Calculations on the (11-20) HgSnN2 surface in R3m, no. 160 (5.4-Å-thick slab) with GGA-PBE (remark: doubtful: the gap is so narrow that the bands may be crossed or inverted) yield a calculated smallest direct gap of 0.067 eV. With HSE06, we obtain for LiFeN in P63mc, no. 186 a calculated smallest direct gap of 1.514 eV. With LAK, we obtain for the (110) surface of SnSSe in Imma (10.6 Å film) a calculated smallest direct gap of 1.046 eV. With GLLB-SC, we obtain for the (11-20) wurtzite GaP surface in P63mc, no. 186 (3.8-Å-thick slab) a calculated smallest direct gap of 3.415 eV. As measured, GaP (P63mc) has a band gap of 2.19 eV (nanostructure, film, 10 K, photoluminescence excitation). Calculations on the (11-20) AgBiAsI surface in R3m, no. 160 (8.3-Å-thick slab) with PBE+D3(BJ) (remark: doubtful: the cells may differ in a second way, such as a distortion that only some of them made, so their differences needn't come from the stated change) yield a calculated smallest direct gap of 0.574 eV. Calculations on a two-dimensional structure of InSbSeTe2 in R3m, no. 160 (2-layer) with PBE+D3(BJ) (remark: doubtful: the gap is so narrow that the bands may be crossed or inverted) yield a calculated smallest direct gap of 0.292 eV. Calculations on LiCuBr2 in Pmn21, no. 31 with GLLB-SC yield a calculated smallest direct gap of 3.735 eV. Calculations on the (100) surface of B3Sb2As in Imm2 (7.2 Å film) with PBE0@PBE yield a calculated smallest direct gap of 1.886 eV.